Computed values

ZrSSe (P3m1), 2D form, 3L by PBE+D3(BJ) (remark: doubtful) => E_vac − E_VBM 5.7 eV
titanium niobium aluminum carbide (TiNb4AlC2) (P-6m2), substitutional Pb on the Al site, substituted fraction x = 1/4 by PBEsol (remark: doubtful: the cells may differ in a second way, such as a distortion that only some of them made, so their differences needn't come from the stated change) => ΔE_sub 1.0 eV
alpha-quartz GeO2 (P3121) by PBE => cell volume per atom 14 Å³ per atom [expt.: volume 13.53 Å³/atom (diffraction)]
calcium scandium ruthenium oxide (Ca2ScRuO6) (R-3) by SevenNet-l3i5 (machine-learned potential) => cell volume per atom 12 Å³ per atom
wurtzite CdS (P63mc), (10-10) surface, 3.6 Å film by PBEsol => CBM depth below vacuum 3.8 eV [expt.: CdS (P63mc): electron affinity 4.5 eV (n-type)]
GeSb2Se2Te2, substitutional Bi on the Te site (3-fold site) in a sheet, substituted fraction x = 1/8 by HSE06 (remark: doubtful) => E_vac − E_VBM 4.8 eV
CuAu-ordered Al0.5In0.5As (P-4m2) by PET-MAD-S 1.6 (machine-learned potential) => cell volume per atom 26 Å³ per atom
Sn2Sb2Se2Te3 (Cm) by SevenNet-0 (machine-learned potential) => maximum phonon frequency at Γ (simulation cell) 140.0 1/cm
GaIn2PAs2 (P3m1) by PBEsol => formation energy from the elements -0.2 eV/atom
Ga9In3Te2SeS9 (P31m) by LDA => calculated largest energy gap near the Fermi level 0.678 eV, calculated E_LUMO − E_HOMO 0.678 eV
cubic BSb, neutral Sb vacancy, 32 atoms/cell by PBEsol => average outward displacement of the defect's nearest neighbors 0.131 Å, maximum host-atom displacement Δr_max 0.131 Å
HfZr (R-3m) by PW91 => DOS near EF (about ±0.2 eV) 1.438 states/eV per atom, Fermi velocity averaged over the Fermi surface 4.742 10⁵ m/s
Ti, (10-10) film, about 14 Å thick, with Ta for the outermost Ti by LDA => net magnetic moment μ 0.0 μB per atom
orthorhombic PtSi (Pnma), (010) surface, 5.4 Å film by PBEsol => surface energy per unit area 1.7 J/m^2
(0001)-oriented β-Ge3N4 surface, 7.7 Å thick film by HSE06@PBE => calculated energy band gap 2.1 eV
tantalum niobium bismuth oxide (TaNb2BiO10) (Amm2) by revTPSS => calculated largest energy gap near the Fermi level 1.343 eV, calculated E_LUMO − E_HOMO 1.343 eV
Ag4GeCS6 (Cm) by r2SCAN => calculated lowest direct bandgap 0.802 eV
ReMo3S7Te (P3m1), neutral S vacancy (site 5 of 7), 36 atoms/cell by r2SCAN+D3(BJ) => DOS near EF (about ±0.4 eV) 0.242 states/eV per atom
TiS2 (I-42d), (110) surface, 7.6 Å film by HSE06 (remark: doubtful: the cells may differ in a second way, such as a distortion that only some of them made, so their differences needn't come from the stated change) => E_vac − E_VBM 7.1 eV
titanium tungsten aluminum carbide (TiW3Al2C2) (P-3m1), substitutional O on the C site (site 1 of 3), doped with 8.33% oxygen by PBEsol => lattice constant a 2.990 Å, cell parameter along the c axis 27.05 Å, average bond length at the dopant site (6 nearest neighbors) 2.124 Å, per-atom volume change ΔV/V0 -0.012 %
cobalt nickel silicide (Co3NiSi8) (Pmmm), neutral Si vacancy (next to 3 Co, 1 Ni and 6 Si), 24 atoms/cell by PBE => average outward displacement of the defect's nearest neighbors -0.016 Å, maximum host-atom displacement Δr_max 0.135 Å
potassium nickel sulfide (KNiS2) (C2/c), (001) slab, 10.2 Å thick film by PBE => DOS near EF (about ±0.2 eV) 0.801 states/eV per atom
orthorhombic NiGe (Pnma), (001) surface, 5.8 Å film by PBE => nearest-neighbor distance averaged over all atoms 2.350 Å, slab thickness between the outermost nuclei 4.573 Å, closest atom–atom distance 2.333 Å
hafnium titanium aluminum carbide (Hf3TiAl2C2) (P3m1), substitutional W on the Ti site, substituted fraction x = 1/4 by PBE => DOS near EF (about ±0.4 eV) 0.341 states/eV per atom